First-principles data

We ran DFT-PBEsol on a V_N (q = 0) center (site 2 of 3) in Sc4InN5 (R-3m) (30 atoms per supercell, pure elements as reference) (remark: doubtful) and found that its formation energy is 2.0 eV.

We ran PBE+D3(BJ) on nickel selenide (P4/nmm) and found that its cell volume per atom is 17 Å³ per atom. In experiments on NiSe (P63/mmc), the volume is 15.55 Å³/atom (diffraction).

We ran DFT-PBE on a CsCl-type HfRu(110) slab (t_film = 9.1 Å) and found that its DOS within ~0.2 eV of EF is 0.595 states/eV per atom.

When MgHgSeTe (P3m1) is calculated with DFT-PBE (remark: doubtful: the gap is so narrow that the bands may be crossed or inverted), the computed lowest direct bandgap is 0.048 eV.

When Ga5AlP6 (Cm) is calculated with DFT-PBE, the ρ is 3.726 g/cc, the average distance from each atom to its closest neighbor is 2.382 Å, the a is 20.22 Å, the cell parameter along the b axis is 3.895 Å, the c is 6.739 Å and the conventional unit-cell parameter β is 109.4 °.

We ran LDA (VWN) on a two-dimensional crystal of 2H-molybdenum ditelluride (P63/mmc) (3 ML) and found that its computed E_gap is 0.9 eV. Measurements on MoTe2 (1H hexagonal monolayer, P63/mmc) find a band gap of 1.9 eV (monolayer, film, 9 K, scanning tunneling spectroscopy).

We ran DFT-PBE on a TaW(010) slab (Cmmm) (t_film = 11.6 Å) and found that its DOS within ~0.2 eV of EF is 0.809 states/eV per atom.

We ran DFT-PBE on an O_N center (site 2 of 3) in B4N3P (Cm) (substitution level 1/12) and found that its energy of substitution is 0.2 eV.

When a CuPt-ordered Ga2PAs(11-20) slab (R3m) (t_film = 4.0 Å) is calculated with DFT (LDA) (remark: doubtful: it includes the strain energy of another functional's geometry), the E_surf is 0.7 J/m2.

When a CrFe2(10-10) slab (P-3m1) (t_film = 13.7 Å) is calculated with vdW-DF, the DOS within ~0.2 eV of EF is 1.022 states/eV per atom, the spin polarization P close to the Fermi level is 6.82 % and the maximum local spin moment is 2.357 μB.

When a GaBSb2(11-20) slab (R3m) (t_film = 8.1 Å) is calculated with DFT-PBEsol, the electron affinity is 4.2 eV.

We ran DFT-PBE on an AlInO3(11-20) slab (R3c) (t_film = 10.4 Å) and found that its E_surf is 1.2 J/m2.

We ran AM05 on a SiSn(010) slab (Cm) (d_slab = 6.3 Å, hydrogen termination) and found that its computed lowest direct bandgap is 1.314 eV.

We ran DFT-PBEsol on an Al_Sn center in a sheet of NbSnS4 (doped with 25% aluminum) (remark: doubtful) and found that its DOS within ~0.4 eV of EF is 0.289 states/eV per atom.

When Pt3Ag2 (C2/m) is calculated with DFT (r2SCAN), the DOS within ~0.2 eV of EF is 0.742 states/eV per atom.

When the (100) surface of TiTaSi2 (Immm) (3.6 Å film) is calculated with DFT (LDA) (remark: doubtful), the DOS within ~0.2 eV of EF is 1.004 states/eV per atom.